First-principles data

SevenNet-0 (machine-learned potential) predicts that CoB4 [Pnnm] has a volume of 7 Å³ per atom.
GGA-PBE predicts that Ir<sub>2</sub>TaZrSi<sub>2</sub> [Pmn2<sub>1</sub>] has a volume of 16 Å³ per atom.
MACE-MPA-0 (machine-learned potential) gives NbScO<sub>4</sub> [C2/c] a volume of 11 Å³ per atom.
LDA predicts that InAgSe<sub>2</sub> [P3m1] has a volume of 27 Å³ per atom. In experiments on InAgSe2 (I-42d), the volume is 27.27 Å³/atom (diffraction).
MACE-MPA-0+D3(BJ) (machine-learned potential) predicts that Ba<sub>3</sub>Si<sub>6</sub>N<sub>2</sub>O<sub>12</sub> [P-3] has a volume of 14 Å³ per atom.
GGA-PBE gives rutile WO<sub>2</sub> [P4<sub>2</sub>/mnm] a volume of 11 Å³ per atom. In the lab, WO2 (P21/c) shows a volume of 11.09 Å³/atom (diffraction).
GGA-PBEsol predicts that alpha-ZrSi [Pnma] has a volume of 17 Å³ per atom. When it is measured, the volume is 17.41 Å³/atom (diffraction).
PET-OMat-S (machine-learned potential) predicts that ordered CoGe<sub>0.4</sub>Si<sub>0.6</sub> [C2/m] has a volume of 12 Å³ per atom.